{"formula": "CSe2", "sg": "Cmce", "case": "at 4 GPa", "xc": "rVV10", "calculated direct band gap [eV]": 1.117}
{"formula": "Ba₂TlPCl₂", "sg": "P6̄m2", "case": "ε_[11̄00] = -2.25%, uniaxial", "xc": "GW (G₀W₀@LDA)", "calculated direct band gap [eV]": 1.386}
{"formula": "C₂H₄O₂SSe", "sg": "Pc", "xc": "r²SCAN+D3(BJ)", "calculated direct band gap [eV]": 3.567}
{"formula": "β-CuCNS", "sg": "R3m", "case": "-0.8% uniaxial strain along [11-20]", "xc": "DSH", "calculated direct band gap [eV]": 4.824, "expt.": "CuCNS (rhombohedral beta-CuCNS, R3m): smallest direct gap = 3.84 eV (film, UV-vis absorption)"}